First-principles data

- beta-tungsten diphosphide, (100) biaxial strain, ε = +2%: WC calculated bandgap energy 0.0 eV; vs experiment: unstrained WP2 (Cmc21): band gap = 0 eV (a metal, no gap)
- rhombohedral Sr2ScBiO6 (R-3): HSE06 lowest optical-branch frequency at the BZ center (negative for an imaginary mode) -31.08 cm-1
- diamond (carbon): HSE06 calculated bandgap energy 5.4 eV; vs experiment: band gap = 5.48 eV (diamond, 298 K)
- SrMg4 (I4/m): r2SCAN formation energy 0.0 eV atom⁻¹
- monoclinic Be3Zn3S2Se4 (Cm): SevenNet-l3i5 (machine-learned potential) cell volume per atom 19 Å3/atom
- rhombohedral YSc2In2N5 (R-3m): PBEsol cell volume per atom 12 Å3/atom
- tetragonal Ca4Cu4SbAs3 (I4mm), 20 GPa: HSE06 DOS near EF (about ±0.4 eV) 0.060 states/eV per atom
- cubic Ge6SiO8 (F-43m): sX-LDA calculated lowest direct bandgap 3.234 eV
- half-Heusler CdCuSb: r2SCAN electron-phonon interaction constant lambda 0.321, electron mean free path (EMFP) at room temperature 11.81 nm
- K3InCl6 (R-3): PBEsol C44 6.15 GPa, Poisson's ratio (Hill) 0.336, longitudinal sound velocity vl (polycrystalline) 3.206 km/s, transverse sound velocity vt of the polycrystalline aggregate 1.593 km/s, θD from the mean sound velocity 170.5 K
- orthorhombic Cs2SiP2 (Ibam): PBEsol cell volume per atom 32 Å3/atom; vs experiment: volume = 32.66 Å³/atom (diffraction)
- monoclinic Ca6SeS5 (C2/m): r2SCAN calculated bandgap energy 2.7 eV
- cubic IrPtGe (F-43m): SCAN DOS near EF (about ±0.2 eV) 0.276 states/eV per atom, average Fermi velocity 11.29 10⁵ m/s
- monoclinic Ba2CaSnSe4 (P2/m): PBEsol (remark: doubtful) effective mass of electrons 0.42 m₀
- trigonal LiRuF6 (P312), (11-20) biaxial strain, ε = +1%: HSE06 strain component in the direction normal to (11-20) -0.561 %
- CsAuO2 (Cmcm): r²SCAN+D3(BJ)-ATM average high-frequency dielectric constant 3.416, orientationally averaged refractive index in the long-wavelength limit 1.848
- tetragonal PtAgCu2 (P4mm): HSE12s+SOC DOS near EF (about ±0.2 eV) 0.249 states/eV per atom, average Fermi velocity 10.38 10⁵ m/s
- orthorhombic CaLaCu (Cmcm): r2SCAN cell volume per atom 31 Å3/atom
- cubic VRuAs (F-43m): HSE12s calculated lowest direct bandgap 1.874 eV
- tetragonal TiAl2Si (I4/mmm): LDA basal-plane ρλ 15.62 10⁻¹⁶ Ω m², ρ × λ parallel to the c axis 14.47 10⁻¹⁶ Ω m²
- orthorhombic VWRhPd (Pmmm): LDA DOS near EF (about ±0.2 eV) 0.594 states/eV per atom, average Fermi velocity 5.341 10⁵ m/s
- W (Im-3m), +1% uniaxial strain along [111], other dimensions held: r²SCAN+rVV10 DOS near EF (about ±0.2 eV) 0.399 states/eV per atom, average Fermi velocity 8.671 10⁵ m/s, direction-averaged Drude plasma frequency 7.597 eV, in-plane Drude plasma frequency 7.610 eV, free-carrier plasma energy in the c direction 7.570 eV, ρ × λ (directional average) 8.778 10⁻¹⁶ Ω m²; vs experiment: W (Im-3m): product of resistivity and mean free path = 10.1 10⁻¹⁶ Ω m² (film, by Fuchs' model, Fuchs-Sondheimer fit of resistivity against thickness); unstrained W (Im-3m): plasma energy = 6.4 eV, plasma energy = 6.41 eV (Drude fit by eye to infrared optical constants), plasma energy = 6.2 eV (295 K, Drude fit)
- monoclinic Zr8AgAuIn2 (C2/m): r2SCAN Ag–neighbour distance averaged over the 12 closest atoms 3.126 angstrom, Au–neighbour distance averaged over the 12 closest atoms 3.120 angstrom
- tetragonal Ti2Mo2Pt (I4/mmm): HSEsol DOS near EF (about ±0.2 eV) 0.344 states/eV per atom
- monoclinic Sr2Ag3In (Cm), 3 GPa: PBEsol (remark: without LO-TO splitting) top zone-centre optical mode 158 cm-1
- cubic Cs2NaAsBr6 (Fm-3m): HSE06 volumetric mass density 4.003 g/cm³, average nearest-neighbour interatomic distance 2.936 angstrom, a 11.18 angstrom, average distance from the As site to its 6 nearest neighbors 2.643 angstrom
- Fe4Co2Al3Si3 (Imm2): TM calculated bandgap energy 0.0 eV
- trigonal Li2TeI6 (P-31m): HSE06+D3 cell volume per atom 36 Å3/atom
- MgCd2ZnSO3 (Pm), +0.8% uniaxial strain along [010]: SevenNet-0 (machine-learned potential) cell volume per atom 16 Å3/atom
- Be2CdZnTe2Se2 (Pmm2): HSE06 calculated lowest direct bandgap 2.114 eV
- tetragonal ScAl4As5 (I-4): GFN1-xTB (tight binding) cell volume per atom 21 Å3/atom
- B1 scandium mononitride: r2SCAN calculated bandgap energy 0.3 eV; vs experiment: band gap = 0.9 eV